Calculated properties

| formula | space group | case | functional | remark | result | experiment |
|---|---|---|---|---|---|---|
| CdZnNCl | P3m1 | - | PBE+D3(BJ) | - | cell parameter a 3.741 angstrom; c-axis length 6.579 angstrom; density ρ 4.731 g cm⁻³; ⟨dNN⟩ 2.117 angstrom | - |
| MgCoO2 | P3m1 | - | rigid-ion Morse (force field) | without LO-TO splitting | maximum zone-center phonon frequency (no LO-TO splitting) 609 cm⁻¹ | - |
| AgInPCl | P3m1 | +3% biaxial strain in the (10-10) plane | GGA-PBE | - | c-axis length 7.298 angstrom; density ρ 4.248 g cm⁻³; ⟨dNN⟩ 2.498 angstrom; d_min(Cl–first shell) 2.634 angstrom; longest Cl–X distance (X = first-shell neighbor) 2.994 angstrom; strain perpendicular to the (10-10) plane -2.098 % | - |
| Mg2SnGeO6 | R3 | - | r²SCAN | - | average volume per atom 10.3 Å^3/atom | - |
| WMoO6 | Imma | -0.5% biaxial strain in the (100) plane | GGA-PBEsol | - | calculated Eg 0.18 eV | - |
| Ga4As3P | Cm | -3% biaxial strain in the (001) plane, other dimensions held | PBE+D3+SOC | - | harmonic average of the effective mass of holes over crystal directions 0.172 m_e | - |
| PbWO5 | I4mm | - | LAK | doubtful: it includes the strain energy of another functional's geometry | E_form -1.51 eV/atom | - |
| Hf2ZrSe6 | - | sheet | GGA-PBE | - | E_vac − E_CBM 5.04 eV | - |
| BiSb5Se3Te6 | - | sheet, +1.5% uniaxial strain along a shortest lattice vector, other dimensions held | revPBE+D3(BJ) | - | conduction-band effective mass 0.10 m_e | - |
| ScMoGa2 | Pmm2 | -1% biaxial strain in the (001) plane | GGA-PBE | - | density of states N(E) averaged over approximately EF ± 0.2 eV 0.747 states/eV per atom; mean Fermi velocity ⟨vF⟩ 2.994 10⁵ m/s; E_strained − E_unstrained 2.571 meV/atom; mean in-plane stress σ∥ (positive = tensile) -2.047 GPa | - |
| Pb2HfTiO6 | P4/mmm | - | GGA-PBEsol | - | density ρ 9.448 g cm⁻³; ⟨dNN⟩ 2.145 angstrom; cell parameter a 5.662 angstrom; c-axis length 4.039 angstrom; mean bond length between the Ti site and its 6 nearest neighbours 1.970 angstrom | - |
| BiVS4 | P-6m2 | -1.2% uniaxial strain along [1-100] | PBE+D3(BJ) | - | cell parameter a 3.385 angstrom; c-axis length 11.99 angstrom; density ρ 5.380 g cm⁻³; ⟨dNN⟩ 2.560 angstrom; d_min(S–first shell) 2.409 angstrom; longest S–X distance (X = first-shell neighbor) 2.715 angstrom | - |
| PbHgSe2 | P3m1 | - | HSE | - | calculated lowest direct band-gap energy E_dir 1.272 eV | - |
| YPdSb | F-43m | on the lattice of YNiSb | GGA-PBEsol | - | calculated lowest direct band-gap energy E_dir 1.389 eV | - |
| Mg2CdZnSe4 | Pm | - | GGA-PBEsol | - | harmonic average of the effective mass of holes over crystal directions 0.293 m_e; Voigt–Reuss–Hill shear modulus 17.33 GPa; Young's modulus E in the Hill approximation 46.82 GPa | - |
| AuAg | R-3m | started as CuPt type | SCAN | - | calculated Eg 0.00 eV | - |
| MgZn2S2Se | P3m1 | - | HSE06@PBE | - | calculated Eg 2.87 eV | - |
| In4P3N | P-43m | +1.6% biaxial strain in the (001) plane | GGA-PBE | - | E_strained − E_unstrained 3.228 meV/atom; mean in-plane stress σ∥ (positive = tensile) 1.411 GPa | - |
| SnMoS4 | - | ultrathin sheet, -1% biaxial strain in its plane | GGA-PBEsol | - | density of states N(E) averaged over approximately EF ± 0.2 eV 0.357 states/eV per atom; E_strained − E_unstrained 2.028 meV/atom; mean in-plane stress (σxx + σyy)/2 (negative in compression) -1.075 N/m | - |
| rutile molybdenum dioxide | - | - | r²SCAN | - | density of states N(E) averaged over approximately EF ± 0.2 eV 0.190 states/eV per atom; degree of spin polarisation around EF 100 %; highest spin magnetic moment among all atomic sites 1.170 μ_B | - |
| BST50 (BaSrTi2O6) | Cm | - | HSEsol | - | calculated Eg 3.71 eV | Ba0.5Sr0.5TiO3 (alloy, Pm-3m): optical gap = 3.05 eV (film, spin-coated at 5500 rpm on Si(100), annealed 850 C, reflectance Tauc plot) |
| Ba3P | P6_3/mcm | at 2 GPa | LDA | - | average volume per atom 39.5 Å^3/atom | - |
| beta-quartz GeO2 | P6222 | - | PBE+D3(BJ) | doubtful: it includes the strain energy of another functional's geometry | E_form -1.57 eV/atom | GeO2 (phase not stated): formation enthalpy = -538 kJ/mol (298 K) |
| Cd2SnMgO4 | Pmm2 | +1.6% biaxial strain in the (001) plane, other dimensions held | GGA-PBE | - | ⟨dNN⟩ 2.112 angstrom; d_min(Sn–first shell) 2.205 angstrom; longest Sn–X distance (X = first-shell neighbor) 2.284 angstrom | - |
| aluminum tantalate (AlTaO4) | Cmc2_1 | - | SevenNet-l3i5 (machine-learned potential) | - | average volume per atom 12.2 Å^3/atom | AlTaO4 (C2/m): volume = 11.73 Å³/atom (diffraction) |
| Ge2Bi2Te5 | Cm | +2% biaxial strain in the (100) plane | GGA-PBE | - | E_strained − E_unstrained 6.161 meV/atom; mean in-plane stress σ∥ (positive = tensile) 1.389 GPa | - |
| Al2SeS | P-6m2 | on the lattice of Ga2SeS | PBE+D3(BJ) | - | B0 35 GPa | - |
| Cs5Sr2As3 | I4/mmm | +1.5% biaxial strain in the (100) plane | WC | - | E_strained − E_unstrained 1.480 meV/atom; mean in-plane stress σ∥ (positive = tensile) 0.375 GPa | - |
| CuNiSeTe | R3m | - | GGA-PBE | - | density of states N(E) averaged over approximately EF ± 0.2 eV 0.587 states/eV per atom; mean Fermi velocity ⟨vF⟩ 5.329 10⁵ m/s | - |
| Na3BN2 | P2_1/c | -0.8% biaxial strain in the (100) plane | HSE06@PBE | - | calculated lowest direct band-gap energy E_dir 3.065 eV | - |
| MgMnTe2 | R3m | - | PET-OMat-S (machine-learned potential) | not the ground state | C44 9.95 GPa; Poisson's ratio (Voigt–Reuss–Hill average) 0.358; longitudinal acoustic velocity (polycrystalline average) 3.551 km s⁻¹; S-wave velocity of the polycrystalline material 1.671 km s⁻¹; Debye temperature from elastic wave velocities 174.0 K | - |
| Mg2Cd3Te5 | R3m | +2% uniaxial strain along [0001] | GGA-PBEsol | - | harmonic average of the effective mass of holes over crystal directions 0.245 m_e; E_strained − E_unstrained 1.884 meV/atom; tension-positive uniaxial stress 0.953 GPa | - |